Calculated properties

Task: estimate the GFN1-xTB (tight binding) result for Al<sub>4</sub>NP<sub>3</sub> (Amm2, no. 38) (remark: without LO-TO splitting).
Answer: highest-frequency Γ mode without LO–TO splitting 434 cm-1

Q: What does HISS+SOC give for AgCuGa2Se4 (I-42m)?
A: The effective mass of electrons is 0.13 m0.

As measured, TiCu (P4/nmm) has a volume of 14.22 Å³/atom (diffraction).
Q: What does HSE give for B11 TiCu?
A: The volume is 14.2 Å³ per atom.

Q: What does HSE give for Sc9Hf2Zr (Immm) (-2.25% uniaxial strain along [010])?
A: The volume is 24.2 Å³ per atom.

Task: estimate the GGA-PBEsol result for CsKLi2ZrS4 (P2).
Answer: volume 26.8 Å³ per atom

Task: estimate the r²SCAN result for beta-cristobalite silica (I-42d, no. 122) (uniaxial [100] strain of +3%).
Answer: elastic strain energy 2.193 meV/atom and uniaxial stress (tension positive) 1.960 GPa

Task: estimate the r²SCAN result for Nb<sub>4</sub>PdIn (P2/m, no. 10).
Answer: volume 17.9 Å³ per atom

Task: estimate the PET-OMat-S (machine-learned potential) result for TaMoVCrC<sub>2</sub> (P4mm, no. 99) (uniaxial [110] strain of +1%).
Answer: lowest zone-center optical phonon frequency (negative if imaginary) 136.4 cm-1

Q: What does GGA-PBEsol give for LuCu<sub>4</sub>In (F-43m, no. 216) (+2.4% biaxial strain parallel to (001)) (remark: without LO-TO splitting)?
A: The highest-frequency Γ mode without LO–TO splitting is 275 cm-1.

Task: estimate the GGA-PBEsol result for LiIrTe2 (P-3m1).
Answer: formation energy per atom -0.51 eV atom⁻¹

Q: What does PET-OMat-S (machine-learned potential) give for CsScSTe (R3m)?
A: The shear modulus (VRH average) is 21.47 GPa, the E<sub>VRH</sub> is 53.67 GPa, the elastic stiffness c11 is 62.53 GPa, the elastic stiffness c12 is 19.39 GPa, the elastic stiffness c13 is 20.63 GPa and the elastic stiffness c33 is 76.77 GPa.

In the lab, ZnO (hexagonal, P63mc) shows a band gap of 3.3 eV.
Task: estimate the RS-DDH result for ZnO (zinc oxide) (P3m1, no. 156).
Answer: theoretical minimum direct band gap 2.823 eV